Task: estimate the MACE-MPA-0 (machine-learned potential) result for cubic TiPdPtGa in F-43m (remark: without LO-TO splitting).
Answer: highest-frequency Γ mode without LO–TO splitting 174 1/cm

Q: What does r2SCAN give for cubic Sr6TiO8 in Fm-3m (remark: without LO-TO splitting)?
A: The highest-frequency Γ mode without LO–TO splitting is 549 1/cm.

Experimentally, MgTiO3 (R-3) has a highest zone-centre phonon of 714 cm⁻¹ (powder, 293 K, Raman spectroscopy).
Q: What does MACE-MPA-0 (machine-learned potential) give for LiNbO3-type magnesium metatitanate in R3c (remark: without LO-TO splitting)?
A: The highest-frequency Γ mode without LO–TO splitting is 787 1/cm.

Q: What does rVV10 give for L1₂-ordered Pt3Ag (+1.6% uniaxial strain parallel to [001]) (remark: without LO-TO splitting)?
A: The highest-frequency Γ mode without LO–TO splitting is 188 1/cm.

Q: What does r2SCAN give for hexagonal Mn3Pb in P6_3/mmc (remark: doubtful; without LO-TO splitting)?
A: The highest-frequency Γ mode without LO–TO splitting is 208 1/cm.

Q: What does r2SCAN give for orthorhombic MgHgZnS3 in Pmm2 (remark: without LO-TO splitting)?
A: The highest-frequency Γ mode without LO–TO splitting is 387 1/cm.

Task: estimate the HISS+SOC result for KMg4Sb3 in P4/mmm (at 2 GPa) (remark: without LO-TO splitting).
Answer: highest-frequency Γ mode without LO–TO splitting 295 1/cm

Q: What does SOGGA give for tetragonal W2CuPt in P4/mmm (remark: without LO-TO splitting)?
A: The highest-frequency Γ mode without LO–TO splitting is 210 1/cm.